crystal	space group	method	result	measured
SrCaCu2O4	I4/mmm	vdW-DF-cx	net magnetization 0.00 μB per atom	-
KAgO	I4/mmm	an optimally tuned hybrid with spin-orbit coupling	calculated bandgap energy 3.53 eV	-
Ca₂TiGeO₆	P2₁/m, #11	r2SCAN, of the electrons alone, at long wavelengths	refractive index n 2.181; n_max − n_min 0.037	-
Bi₂In₂Te₃Se₂	R3̄m, #166	HSE06 with spin-orbit coupling	E_g (HSE06+SOC) 0.10 eV; E_inv (HSE06, negative for inverted bands) 0.10 eV; topological bandgap E_g,topo (HSE06) 0.00 eV	-
KNa₄Au	P4/mmm, #123	r2SCAN	planar-surface α_s 22 %; plasmonic FOM (−Re ε/Im ε) at 555 nm 4.48; R at 555 nm 86 %; visible light transmittance of a film 10 nm thick 69 %; reflectance contrast between polarisations at 555 nm 0 points	-
ZnBeSe₂	Pmc2₁, #26	HSE06	net magnetization 0.00 μB per atom	-
2H-LiNbS2	P63/mmc	HSE06	cell volume per atom 15.6 Å^3/atom	volume 15.49 Å³/atom (diffraction)
Li₂ThBr₆	P3̄1m, #162	time-dependent LDA	energy of the dominant peak in the electron energy-loss spectrum from time-dependent DFT 18.5 eV	-
Mg4BeSi10O25	Cc	r2SCAN	cell volume per atom 13.5 Å^3/atom	-
Ba₈Ge	Fm3̄m, #225	r2SCAN	ρ_calc 3.39 g/cm^3; atomisation energy per atom 2.39 eV per atom; total DOS at the Fermi energy 0.87 per eV per atom	-
RbKAu₂I₄	I222, #23	r2SCAN+rVV10	net magnetization 0.00 μB per atom	-
BaYAgTe3	Cmcm	HSE06+D3	cell volume per atom 30.3 Å^3/atom	volume 31.42 Å³/atom (diffraction)